Task: estimate the M06-2X result for ordered Ge0.75Si0.25O2 in R-3.
Answer: theoretical smallest direct gap 8.071 eV

Q: What does DFT-HSE06 give for HgZn4STe4 in R3m (+0.5% uniaxial strain along [1-100])?
A: The theoretical smallest direct gap is 0.690 eV, the strain energy per atom is 0.124 meV atom⁻¹ and the σ (uniaxial, tension positive) is 0.280 GPa.

Task: estimate the DD-r²SCANH result for Rb2KTlI4 in P2/m (ε_[100] = -2.4%, uniaxial).
Answer: theoretical smallest direct gap 5.574 eV

Task: estimate the HSEsol result for Ga2O3 (gallium sesquioxide) in R3m.
Answer: theoretical smallest direct gap 3.692 eV
Measurements on Ga2O3 (β, C2/m) find a smallest direct gap of 4.9 eV (ARPES).

Task: estimate the DFT-HSE06 result for ordered BaSe0.8Te0.2 in I4/m (in the Sr5Se4Te lattice).
Answer: theoretical smallest direct gap 2.255 eV

Q: What does DFT (LDA) give for MgZn2S3 in P3m1 (-0.5% biaxial strain in the (0001) plane)?
A: The theoretical smallest direct gap is 2.507 eV.

Task: estimate the DFT-r2SCAN result for Ga4As2BiP in I-4.
Answer: theoretical smallest direct gap 0.361 eV

Q: What does DD-r²SCANH give for CaTe (calcium monotelluride) in P63/mmc (ε_[1-100] = +1%, uniaxial)?
A: The theoretical smallest direct gap is 3.267 eV.

Q: What does DFT-PBEsol give for B2PAs in P-4m2 (-2.4% uniaxial strain along [100])?
A: The theoretical smallest direct gap is 0.961 eV.

Q: What does DFT-HSE06 give for two-layer pseudowollastonite (monocalcium silicate) in C2/c (under uniaxial strain of +2.4% in the [001] direction, other dimensions fixed)?
A: The theoretical smallest direct gap is 6.490 eV.

Task: estimate the LC-ωPBE result for ordered Sr0.5Ca0.5GeTe0.5S1.5 in Pm.
Answer: theoretical smallest direct gap 5.850 eV

Q: What does PBE0 give for Na4AuIBrCl in P2/m (under uniaxial strain of +1.6% in the [001] direction, other dimensions fixed)?
A: The theoretical smallest direct gap is 3.514 eV.

Q: What does DFT-HSE06 give for wurtz-stannite Ag2CdSiS4 (under biaxial strain of +1.6% in the (010) plane)?
A: The theoretical smallest direct gap is 2.162 eV, the strain energy per atom is 2.851 meV atom⁻¹ and the mean biaxial stress (tension positive) is 1.278 GPa.
Measurements on unstrained Ag2CdSiS4 (Pmn21) find a band gap of 2.56 eV (powder, diffuse reflectance).

Task: estimate the DFT (LDA) result for BaScSe2F in P4/mmm.
Answer: theoretical smallest direct gap 1.021 eV

Q: What does evGW@r²SCAN give for Tl3TeBr in C2/m?
A: The theoretical smallest direct gap is 1.513 eV.

Q: What does DFT-PBEsol give for Ga4SnO8 in C2/m?
A: The theoretical smallest direct gap is 2.155 eV.

Task: estimate the HISS result for ordered In0.75Ga0.25Sb0.25P0.25As0.5 in Cm.
Answer: theoretical smallest direct gap 0.355 eV

Task: estimate the evGW@r²SCAN result for Mg2CuInSe4 in I-42m.
Answer: theoretical smallest direct gap 1.754 eV

Task: estimate the v2-sregTM result for Mg6SO3Se2 in P1 (under biaxial strain of +2% in the (100) plane).
Answer: theoretical smallest direct gap 1.859 eV

Task: estimate the SOGGA11-X result for ZnPb5Se6 in C2/m.
Answer: theoretical smallest direct gap 2.920 eV

Task: estimate the HSE06+D3 result for Ca2Al2Se5 in P-3m1.
Answer: theoretical smallest direct gap 1.709 eV

Q: What does revM11 give for MgZn3Se4 in P3m1?
A: The theoretical smallest direct gap is 7.095 eV.

Task: estimate the HSE06+D3 result for γ-GaSe in R3m (+2.4% uniaxial strain along [1-100]).
Answer: theoretical smallest direct gap 1.653 eV
As measured, unstrained GaSe (R3m) has a band gap of 2.1 eV (Photoluminescence).

Q: What does DD-r²SCANH+SOC give for ordered ZnAl0.75Ga0.25AsO in P1?
A: The theoretical smallest direct gap is 1.819 eV.

Q: What does DFT-r2SCAN give for SrCaSb in I4/mmm?
A: The theoretical smallest direct gap is 0.393 eV.

Q: What does DFT (LDA) give for ordered Al1.5Ga0.5S2Se in Cm (in the Al3InS4Se2 lattice)?
A: The theoretical smallest direct gap is 2.193 eV.

Task: estimate the DFT-HSE06 result for ordered ZrS0.5Se1.5 in P-3m1.
Answer: theoretical smallest direct gap 1.241 eV and hole conductivity effective mass (directional harmonic mean) 0.575 m0

Task: estimate the r²SCAN+SOC result for Pb2O3 (dilead trioxide) in P21/c (external pressure of 4 GPa).
Answer: theoretical smallest direct gap 1.526 eV

Q: What does DFT-r2SCAN give for GaTaO4 (gallium orthotantalate) in Cmmm (ε_[010] = +1%, uniaxial)?
A: The theoretical smallest direct gap is 2.490 eV.

Q: What does SCAN0 give for RbSiH3 (silyl rubidium) in P21/m?
A: The theoretical smallest direct gap is 3.969 eV.

Q: What does rMGGAC give for ordered SnGe1.5Si0.5N4 in R3m (ε_[0001] = +1.5%, uniaxial)?
A: The theoretical smallest direct gap is 2.235 eV.

Q: What does DFT-r2SCAN give for BeZn5S6 in P3m1?
A: The theoretical smallest direct gap is 3.025 eV.